We ran TM on RaHg$_2$P$_2$ [P$\bar{3}$m1, No. 164] and found that its formation energy is -0.33 eV atom⁻¹.
When SrMnO$_3$ [R$\bar{3}$c, No. 167] is calculated with WC (remark: not the ground state), the average DOS within approximately ±0.2 eV of the Fermi level is 0.334 states/eV per atom, the spin polarization ratio near the Fermi energy is 98.01 % and the largest on-site spin moment is 2.487 Bohr magnetons. In the lab, SrMnO3 (Pm-3m) shows an ordered moment of 2.6 μB (for Mn, 77 K, neutron diffraction).
We ran GGA-PBEsol on Ni3AlZn2Ga [C2/m] (-2.4% biaxial strain in the (010) plane) and found that its volume per atom is 12.5 Å3/atom.
We ran PBEsol+SOC on GdKSe$_2$ [R$\bar{3}$m, No. 166] (cell parameters taken from GdTlSe$_2$) and found that its net magnetic moment μ is 1.74 μ_B/atom.
When Sc$_2$CdGa$_2$ [P4/mbm, No. 127] is calculated with optB88-vdW (remark: doubtful: it includes the strain energy of another functional's geometry), the formation energy is -0.51 eV atom⁻¹.
We ran r²SCAN on PtAu$_5$ [P2/m, No. 10] and found that its average DOS within approximately ±0.2 eV of the Fermi level is 0.301 states/eV per atom.
When TiVNb$_2$S$_8$ [P$\bar{3}$m1, No. 164] is calculated with PBEsol+DMFT, the largest persistent d-electron local moment in the paramagnet is 1.027 Bohr magnetons, the maximum instantaneous local moment of a d shell is 2.076 Bohr magnetons and the quasiparticle mass renormalization is 1.541.
When TiCuAg$_3$Al [Amm2, No. 38] is calculated with SOGGA, the average DOS within approximately ±0.2 eV of the Fermi level is 0.357 states/eV per atom.
We ran r²SCAN on Sr$_2$Cu$_2$Al [R$\bar{3}$m, No. 166] ((0001) in-plane biaxial strain of -1.2%) and found that its cell length a is 4.217 Å, its lattice constant c is 27.83 Å, its density is 3.828 g/cm3, its mean NN distance is 2.678 Å, its minimum first-shell distance around Cu is 2.468 Å and its longest Cu bond length in the first coordination shell is 2.566 Å.
We ran GGA-PBEsol on NiAu$_4$ [I4/mmm, No. 139] (remark: without LO-TO splitting) and found that its maximum zone-center phonon frequency (no LO-TO splitting) is 218 cm^-1.
We ran MACE-MPA-0+D3(BJ) (machine-learned potential) on Ca$_2$HgO$_2$I$_2$ [C2/m, No. 12] and found that its G$_{Hill}$ is 16.59 GPa, its VRH-averaged elastic modulus E is 44.06 GPa, its Poisson's ratio from the Hill-averaged bulk and shear moduli is 0.328, its speed of sound (longitudinal, polycrystalline) is 3.354 km s⁻¹, its polycrystalline shear wave velocity is 1.696 km s⁻¹ and its θ$_D$ from the mean sound velocity is 198.2 K.
When PdAu$_4$Ag$_3$ [I4/mmm, No. 139] is calculated with GGA-PBEsol, the average DOS within approximately ±0.2 eV of the Fermi level is 0.307 states/eV per atom.
When Pb$_4$CdS$_2$Se$_3$ [R3m, No. 160] (4 GPa) is calculated with HLE17, the theoretical smallest valence-to-conduction band gap at the same k-point is 1.071 eV.
We ran PET-OMat-S (machine-learned potential) on BaAu$_2$ [P6/mmm, No. 191] and found that its G$_{Hill}$ is 15.45 GPa, its VRH-averaged elastic modulus E is 41.49 GPa, its c$_{11}$ is 80.32 GPa, its c$_{12}$ is 58.56 GPa, its c$_{13}$ is 24.39 GPa and its c$_{33}$ is 49.93 GPa.
When CH$_2$ClI [Pna2$_1$, No. 33] is calculated with PBEsol+D3(BJ), the electron band mass is 1.63 m_0.
When CuAlF4 [P-43m] (at 2 GPa) is calculated with DFT-LDA (remark: doubtful), the directionally averaged hole effective mass (harmonic mean) is 7.158 m_0.
We ran r²SCAN on CaAuBi [P63mc] (+1.5% biaxial strain in the (0001) plane) and found that its lattice strain Δd/d$_0$ of the (0001) planes is -1.109 %.
When Ti2Nb2WRu3 [P4mm] (P4mm order with 17% unlike pairs) is calculated with GGA-PBEsol, the average DOS within approximately ±0.4 eV of the Fermi level is 0.649 states/eV per atom.
When Ba$_2$TlPCl$_2$ [P$\bar{6}$m2, No. 187] ((0001) in-plane biaxial strain of +4.5%) is calculated with GGA-PBEsol (remark: doubtful), the directionally averaged hole effective mass (harmonic mean) is 2.486 m_0.
We ran MACE-MPA-0 (machine-learned potential) on IrCo2CuGa4 [R-3m] and found that its wavenumber of the lowest-lying optical phonon at the Brillouin zone centre (negative if imaginary) is 49.83 cm^-1.
When TiNi$_5$ [Cmmm, No. 65] is calculated with r2SCAN+rVV10, the average DOS within approximately ±0.2 eV of the Fermi level is 1.018 states/eV per atom.
We ran HSE on V7Zn [I4/mmm] and found that its wavenumber of the lowest-lying optical phonon at the Brillouin zone centre (negative if imaginary) is 91.64 cm^-1.
We ran WC on MgCd$_3$S$_3$Se [Fmmm, No. 69] (remark: doubtful: it includes the strain energy of another functional's geometry) and found that its ΔE vs. Pmmm order is -3.215 meV per atom.
We ran LAK on Co4AgFe [Pmm2] and found that its net magnetic moment μ is 1.70 μ_B/atom.
When UCo$_2$ [Fd$\bar{3}$m, No. 227] is calculated with optPBE-vdW, the net magnetic moment μ is 0.22 μ_B/atom.
We ran MACE-MPA-0 (machine-learned potential) on YFeO3 [Imma] and found that its θ$_D$ from the mean sound velocity is 491.9 K.
We ran DFT-LDA on a 2D slab of CoCrS$_2$Br$_2$ (ε$_{xx}$ = +2%, other strain components zero, x ∥ shortest lattice vector) and found that its largest on-site spin moment is 2.638 Bohr magnetons.
We ran SG4 on α-TiPt (+4.5% [010] uniaxial strain) and found that its theoretical E$_g$ is 0.00 eV.
We ran revTPSS on Ti$_3$MoGe$_2$ [P$\bar{3}$m1, No. 164] and found that its theoretical E$_g$ is 0.00 eV.
We ran r2SCAN-L on Ni2Fe2Co2Pd [Cm] (R3m order with 0% unlike pairs) and found that its theoretical E$_g$ is 0.00 eV.
We ran r²SCAN on CoNiAl$_2$ [P2$_1$/m, No. 11] and found that its formation energy is -0.30 eV atom⁻¹.
We ran DFT-LDA on Ti$_5$TeS$_3$ [Cm, No. 8] (remark: doubtful: it includes the strain energy of another functional's geometry) and found that its formation energy is -1.33 eV atom⁻¹.